Ti4VGe3 (I4/mcm) (-2.4% uniaxial strain along [110]) was studied in r2SCAN, where its mean transverse strain equals 0.531 %.
Within PBEsol, Al2Ga3In2P7 (R3m) is found to have a formation energy of -0.4 eV per atom.
Within QSGW, delafossite CuScO2 (R-3m) (+4.5% biaxial strain in the (0001) plane) is found to have a calculated band gap of 4.9 eV. Measurements on unstrained CuScO2 (3-layer polytype, R-3m) find an optical gap of 3.88 eV (powder, UV-vis absorption spectra).
SeO3 (P-421c) (at 4 GPa) was studied in LAK (remark: doubtful), where its hole mass (harmonic mean over directions) equals 6.065 m_e.
Within r2SCAN, Hf3Y4 (I4/mmm) (+3% biaxial strain in the (001) plane, other dimensions held) is found to have an energy relative to the unstrained cell of 19.27 meV/atom and a mean in-plane stress, positive in tension of 3.341 GPa.
Within r²SCAN-L, ordered Ti1.5Zr0.5BiP (P-6m2) (P3m1 order with 23% unlike pairs) (remark: doubtful: a label or description may not fit the structure that was computed) is found to have a density of states within about 0.4 eV of the Fermi level of 0.529 states/eV per atom.
Within MACE-MPA-0 (machine-learned potential), ThSi2-type YSi2 (I4_1/amd) is found to have a formation energy of -0.6 eV per atom.
Hf2Ge (I4/mcm) (-1.5% uniaxial strain along [110]) was studied in r²SCAN+D3(BJ)+SOC (remark: doubtful), where its density of states within about 0.2 eV of the Fermi level equals 0.359 states/eV per atom.
Sc6Pd2Ga3Sn (I4mm) was studied in r²SCAN-L (remark: doubtful: it includes the strain energy of another functional's geometry), where its formation energy equals -0.7 eV per atom.
Within r2SCAN, Sn4Ag (Ccce) is found to have a volume of 26 Å³ per atom.
ordered PbS0.25Se0.5Te0.25 (I-42m) was studied in SCAN0, where its calculated smallest direct gap equals 1.736 eV.
SnCoCuTe4 (Imma) was studied in r2SCAN, where its density of states within about 0.4 eV of the Fermi level equals 0.374 states/eV per atom, its shear modulus (Hill average) equals 28.83 GPa, its Young's modulus (Hill average) equals 74.65 GPa, its Poisson's ratio (Hill average) equals 0.294, its longitudinal speed of sound in a polycrystal equals 3.811 km/s and its transverse speed of sound in a polycrystal equals 2.057 km/s.
Within rev-vdW-DF2, ZrS3 (P21/m) is found to have a volume of 21 Å³ per atom.
Ir2Co3Si5 (C2/m) (+1.6% uniaxial strain along [100], other dimensions held) was studied in PBEsol+DMFT, where its calculated band gap equals 0.0 eV.
Sb2O2Se (Immm) (at 1 GPa) was studied in r2SCAN, where its lattice constant a equals 3.823 Å, its lattice constant b equals 4.118 Å, its lattice constant c equals 13.01 Å, its density equals 5.746 g/cm³, its mean distance to the nearest neighbour equals 2.365 Å and its shortest distance from Se to its first shell of neighbours equals 2.859 Å.
Ni5Li (R32) (no spin) was studied in PBEsol, where its lattice constant a equals 4.239 Å, its lattice constant c equals 11.96 Å, its density equals 8.043 g/cm³ and its mean distance to the nearest neighbour equals 2.426 Å.
Within r2SCAN, CuZn3S4 (P-43m) (+1% uniaxial strain along [111]) is found to have a lattice constant a of 5.343 Å, a density of 4.224 g/cm³, a mean distance to the nearest neighbour of 2.296 Å, a shortest distance from S to its first shell of neighbours of 2.278 Å, a longest distance from S to its first shell of neighbours of 2.329 Å and a mean transverse strain of -0.295 %.
Within r2SCAN, Ni6PdFe (P4/mmm) is found to have a volume of 11 Å³ per atom.
Within r²SCAN+D3(BJ), H3CdSCl3 (Pm) (remark: doubtful) is found to have a hole mass (harmonic mean over directions) of 0.613 m_e.
Within r2SCAN, ordered In0.8Ga0.2N (I-4) (+1.2% biaxial strain in the (001) plane) is found to have a strain normal to the (001) plane of -1.571 %.
AlNb2C MAX phase was studied in HSE06, where its formation energy equals -0.7 eV per atom.
Zn5Te2SSe2 (P1) (P1 order with 61% unlike pairs) was studied in PBEsol, where its volume equals 24 Å³ per atom.
Within LDA, Pd2PSb2Cl (P21) is found to have a calculated band gap of 0.0 eV.
Within PBEsol+SOC, Zn2AgHf (Fm-3m) (on the lattice of LaAgZn2) is found to have an elastic constant C44 of 20.07 GPa, a Poisson's ratio (Hill average) of 0.330, a longitudinal speed of sound in a polycrystal of 2.393 km/s, a transverse speed of sound in a polycrystal of 1.205 km/s and an elastic Debye temperature of 148.6 K.